{"formula": "Si8Ge3C3Sn2", "sg": "P3m1", "xc": "DFT-LDA", "remark": "doubtful: it includes the strain energy of another functional's geometry", "energy of mixing from Si4Ge3Sn and Si4C3Sn in the P3m1 structure [meV/atom]": 160.3}
{"formula": "TiNbW2Al12", "sg": "I4/mmm", "xc": "PET-OMat-S (machine-learned potential)", "shear modulus (Hill average) [GPa]": 79.41, "Young's modulus (Hill average) [GPa]": 197.6, "highest zone-centre vibration of the computed cell [cm⁻¹]": 410.4, "energy of mixing from TiWAl6 and NbWAl6 in the P4/mmm structure [meV/atom]": -1.175}
{"formula": "NbW", "sg": "Cmmm", "case": "(100) surface, 11.2 Å film", "xc": "WC", "density of states within about 0.2 eV of the Fermi level [states/eV per atom]": 1.183}
{"formula": "ZrPt2Se6", "sg": "P-3m1", "xc": "GFN1-xTB (tight binding)", "density of states within about 0.4 eV of the Fermi level [states/eV per atom]": 0.600}
{"formula": "CdZnSn2O6", "sg": "R3", "xc": "GGA-PBE", "lattice constant a [Å]": 5.478, "lattice constant c [Å]": 14.70, "density [g/cm³]": 6.665, "mean distance to the nearest neighbour [Å]": 2.088, "mean distance from Sn to its 6 nearest neighbours [Å]": 2.112}
{"formula": "Bi3SbSe3Te3", "case": "isolated sheet", "xc": "DFT-LDA", "ionization energy [eV]": 5.6}
{"formula": "cubic GeTe", "sg": "Fm-3m", "case": "(100) surface, 17.9 Å film", "xc": "PBEsol+SOC", "ionization energy [eV]": 4.3}
{"formula": "AlAs", "sg": "Cmc21", "xc": "PET-OMat-S (machine-learned potential)", "volume [Å³/atom]": 24, "lab value": "AlAs (F-43m): volume 22.67 Å³/atom (diffraction)"}
{"formula": "In2Ga4PSb5", "sg": "Pm", "xc": "r2SCAN+SOC", "density of states within about 0.4 eV of the Fermi level [states/eV per atom]": 0.056}
{"formula": "AgFeAs", "sg": "P4/nmm", "case": "(001) facet, film thickness 18.3 Å", "xc": "GGA-PBE", "remark": "doubtful", "surface energy [J/m2]": 0.7}
{"formula": "Ti2N2O", "sg": "Cc", "case": "(010) facet, film thickness 5.1 Å", "xc": "r²SCAN", "surface energy [J/m2]": 1.5}
{"formula": "MnPd4Zn", "sg": "P21/m", "xc": "MACE-MPA-0 (machine-learned potential)", "remark": "not the ground state", "formation energy [eV/atom]": -0.4}